When the (010) surface of Bi2Sb2Se3Te3 (Cm) (4.2 Å film) is calculated with HSE06@PBE, the ionization energy is 5.6 eV. When the neutral scandium vacancy (V_Sc) (site 3 of 3) in Sc5InN6 (Cmmm, no. 65) (24-atom supercell) is calculated with GGA-PBE (remark: doubtful: the moment doesn't fit the electron count, so bands are partly filled on this k-mesh), the net spin moment of the cell is 0.580 μB and the largest spin moment on one atom is 0.100 μB. We ran GGA-PBE on a gallium substitutional on germanium (Ga_Ge) in A15 Mo3Ge (Pm-3n, no. 223) (12.5% Ga doping) and found that its density of states within about 0.4 eV of the Fermi level is 0.517 states/eV per atom. We ran GGA-PBEsol on an arsenic substitutional on selenium (As_Se) in Tl3VSe4 (I-43m, no. 217) (6.25% As doping) and found that its lattice constant a is 7.633 Å, its mean distance from the doped site to its nearest neighbour is 2.363 Å and its change in volume per atom is -1.037 %. When the neutral silicon self-interstitial (Si_i) in ordered Sn0.25Si0.75 (P-4m2, no. 115) (in the tin-rich limit, using a cell of 32 atoms) is calculated with GGA-PBEsol, the formation energy is 2.6 eV. When a (11-20)-oriented surface of yttrium orthoaluminate (YAlO3) (R-3c, no. 167) (7.9 Å thick film) is calculated with r²SCAN, the ionization energy is 6.7 eV. We ran LDA on an antimony substitutional on tantalum (Sb_Ta) in ZrTaTe4 (P-3m1, no. 164) (1 of 4 replaced) and found that its density of states within about 0.4 eV of the Fermi level is 0.404 states/eV per atom. When MgAl2TiN4 (P-6m2, no. 187) is calculated with GGA-PBE, the formation energy is -1.1 eV/atom. We ran r²SCAN+rVV10 on a 2D form of ordered Mg0.5Cd0.5Cl2 (C2/m, no. 12) (2-layer-thick film) and found that its electron affinity is 3.5 eV. We ran GGA-PBEsol on the neutral lithium vacancy (V_Li) in gamma-lithium aluminate (32-atom supercell, referenced to the pure elements) and found that its formation energy is 5.4 eV. When the hexagonal Ni3Sn (0001) surface (10.5 Å thick film) is calculated with LDA, the work function is 4.8 eV. When the neutral oxygen vacancy (V_O) (site 4 of 8) in Al2TaNbO8 (Cm, no. 8) (36-atom supercell, referenced to the pure elements) is calculated with GGA-PBE (remark: doubtful: it includes the strain energy of another functional's geometry), the formation energy is 5.9 eV. When B2PN (Cm) is calculated with LDA (remark: doubtful), the mean electron effective mass is 0.41 m_e. We ran PW91 on the (100) surface of Sr2Ca2SiGe (Pmn21) (9.8 Å film) and found that its electron affinity is 2.6 eV. We ran SCAN on the (11-20) surface of SnSi5 (P3m1) (5.9 Å film, hydrogen-capped) and found that its electron affinity is 3.3 eV. When the pyrite-type tin dioxide (0 0 1) surface (Pa-3, no. 205) (10.2 Å thick film) is calculated with PBE+D3, the surface energy is 1.7 J/m2. When the ScRuGe (10-10) surface (P-62m, no. 189) (5.9 Å thick film) is calculated with GGA-PBEsol (remark: doubtful: it includes the strain energy of another functional's geometry), the surface energy is 2.2 J/m2. We ran optB88-vdW on HfZr2N3 (P-6m2, no. 187) and found that its density of states within about 0.4 eV of the Fermi level is 0.255 states/eV per atom. When Sc2TiSiO7 (Cm) is calculated with GGA-PBE, the lattice constant a is 6.465 Å, the lattice constant b is 8.772 Å, the lattice constant c is 5.002 Å, the density is 3.326 g/cm³, the mean distance to the nearest neighbour is 1.790 Å and the β of the conventional cell is 102.1 °. When an aluminum substitutional on silicon (Al_Si) in trichromium silicide (Cr3Si) (Pm-3n, no. 223) (1 of 8 replaced) is calculated with optB86b-vdW, the density of states within about 0.4 eV of the Fermi level is 0.683 states/eV per atom. When the body-centered cubic molybdenum (1 1 1) surface (3.6 Å thick film) is calculated with BLYP, the density of states within about 0.2 eV of the Fermi level is 1.869 states/eV per atom. We ran r²SCAN on the (001) surface of C54 TiGe2 (Fddd) (10.9 Å film) and found that its density of states within about 0.2 eV of the Fermi level is 0.681 states/eV per atom. We ran GGA-PBEsol on InGa2AlO6 (R3) and found that its lattice constant a is 5.088 Å and its lattice constant c is 13.48 Å. When a 2D form of ZrSSe (P3m1, no. 156) (1-layer slab) is calculated with rev-vdW-DF2, the computed band gap is 0.6 eV. In experiments on bulk ZrSSe (alloy, P-3m1), the band gap is 1.32 eV (optical absorption).